Formula	Symmetry	Case	Functional	Remark	Result	experiment
Hf2Sn3S6Se4	P3m1	-	HSE06+D3	-	theoretical bandgap 1.39 eV	-
YSc2Al3N6	Cm	-	PET-MAD-S 1.6 (machine-learned potential)	-	lowest ω_opt(Γ) (< 0 if imaginary) -59.08 cm⁻¹	-
TaCo2Al5	I4/mmm	-	PBEsol	without LO-TO splitting	highest optical phonon frequency at Γ 394 cm⁻¹	-
Hf4NbGa3	I4/mmm	in the Ti4NbGa3 lattice	SG4	-	reflectance (589 nm) 62.05 %; refractive index at 589 nm 4.707; optical extinction coefficient at a wavelength of 589 nm 4.129; refractive index at 193 nm 1.478; optical extinction coefficient at a wavelength of 193 nm 2.259	-
BaGd2Se3	P-3m1	-	PBEsol	not the ground state	cell volume per atom 26.9 Å^3/atom	-
Pd4Ag5	C2/m	-	PBEsol	-	cell volume per atom 15.6 Å^3/atom	-
L12 ZrIr3	-	-	SevenNet-0 (machine-learned potential)	-	cell volume per atom 15.8 Å^3/atom	volume = 15.29 Å³/atom (diffraction)
C6H6N2OS2	P2_1	-	DD-PBE0	-	theoretical bandgap 3.84 eV	-
Ti3Au2In	P4/mmm	at 8 GPa	r2SCAN	doubtful	net magnetic moment μ 0.44 μ_B/atom	-
Rh3Ni3Ru2Al8	P4/mmm	P4/mmm-ordered, unlike-pair fraction 83%	r2SCAN+rVV10	-	density of states within about 0.4 eV of the Fermi energy 0.353 states/eV per atom; total energy with respect to the P4/mmm configuration with 50% unlike-atom pairs 17.34 meV/atom	-
HfNi6Ge6	P6/mmm	-1.5% (0001) biaxial strain	LDA	-	density of states within about 0.4 eV of the Fermi energy 0.594 states/eV per atom	-
Ga2B2P3Sb	R3m	+4.5% biaxial strain in the (0001) plane, other dimensions held	HSE06	-	theoretical minimum vertical band gap 0.866 eV; hole conductivity effective mass (directional harmonic mean) 0.221 m_e; strain energy Es 51.11 meV/atom; mean in-plane normal stress in the tension-positive convention 9.397 GPa	-
MgMnCl4	P2/m	-	r2SCAN+rVV10	doubtful	electron effective mass m* 2.00 m_e	-
Ca2MnO3	Immm	+2.4% strain applied along the [010] axis	rigid-ion Morse (force field)	-	cell volume per atom 13.0 Å^3/atom	-
CsK2Au3C6	C2/m	-	vdW-DF	-	electron effective mass m* 0.46 m_e	-
orthorhombic LaTaO4	-	-3% strain applied along the [100] axis	r2SCAN	-	cell volume per atom 13.6 Å^3/atom	unstrained LaTaO4 (Cmc21): volume = 13.72 Å³/atom (diffraction)
MgTi3Cu4	R-3m	-	r2SCAN	-	elastic constant C13 70.49 GPa; elastic constant C33 224.7 GPa; elastic constant C44 40.81 GPa; maximum local spin moment 0.874 μB; Poisson's ratio (Hill) 0.335; polycrystalline longitudinal elastic wave velocity vl 5.493 km/s	-
Pd3Cu2	R-3m	-	HSE06	-	density of states within about 0.2 eV of the Fermi energy 0.472 states/eV per atom	-
Sn2Si5C4Ge3	R3m	at 1 GPa	LDA	-	density of states within about 0.4 eV of the Fermi energy 0.191 states/eV per atom	-
Cd2Hg2STe3	P3m1	-	TPSSh	-	theoretical minimum vertical band gap 0.220 eV	-
WMo3S2Te6	Imm2	+1.5% (010) biaxial strain	rev-vdW-DF2	doubtful: two programs disagree under rev-vdW-DF2	strain energy Es 5.357 meV/atom	-
Cd4BeSTe4	R3m	-	PBEsol	-	elastic constant C33 86.57 GPa; elastic constant C44 14.19 GPa; Poisson's ratio (Hill) 0.341; polycrystalline longitudinal elastic wave velocity vl 3.493 km/s; shear sound speed (polycrystalline) 1.716 km/s; ΘD (elastic) 185.2 K	-
Hf3Ti2Se9Te	P3m1	-1.5% uniaxial strain along [11-20]	rev-vdW-DF2	-	strain energy Es 1.782 meV/atom; longitudinal stress in uniaxial tension (+) or compression (−) -1.526 GPa	-
Ag2CaCl4	C2/m	in the Ag2CaBr4 lattice	PBEsol	-	Hill-averaged shear modulus GH 5.51 GPa; Hill Young's modulus EH 13.79 GPa; Poisson's ratio (Hill) 0.251; polycrystalline longitudinal elastic wave velocity vl 2.251 km/s; shear sound speed (polycrystalline) 1.298 km/s	-
TaTe2	Fmm2	-	rev-vdW-DF2	-	density of states within about 0.2 eV of the Fermi energy 0.944 states/eV per atom; mean Fermi speed 2.538 10⁵ m/s	-
Ca2Pd3AgGa4	P-4m2	-	optB88-vdW	doubtful: it includes the strain energy of another functional's geometry	formation energy from the elements -0.62 eV per atom	-
Ta2Zn2C	R-3m	-	PBEsol	without LO-TO splitting	highest optical phonon frequency at Γ 700 cm⁻¹	-
ZrVFe3Co	R3m	in the ZrNbFe3Co lattice	PBEsol	doubtful	average nearest-neighbor distance 2.502 Å; average V-site bond length (16 nearest neighbors) 2.839 Å	-
Nb2CoAl3	Cmmm	-	LDA	doubtful: it includes the strain energy of another functional's geometry	formation energy from the elements -0.27 eV per atom	-
TiNiCu4Al2	Pmmm	-1% (010) biaxial strain	PBEsol	-	density of states within about 0.2 eV of the Fermi energy 0.608 states/eV per atom; strain energy Es 1.765 meV/atom; mean in-plane normal stress in the tension-positive convention -2.163 GPa	-
AgAlO2	P63/mmc	+2.4% biaxial strain in the (11-20) plane	HSE06	-	out-of-plane strain ε⊥ for the (11-20) orientation -1.064 %	-
CdHg3S2Te2	R3m	+1% uniaxial strain along [1-100]	MS-PBEl	-	cell volume per atom 31.0 Å^3/atom	-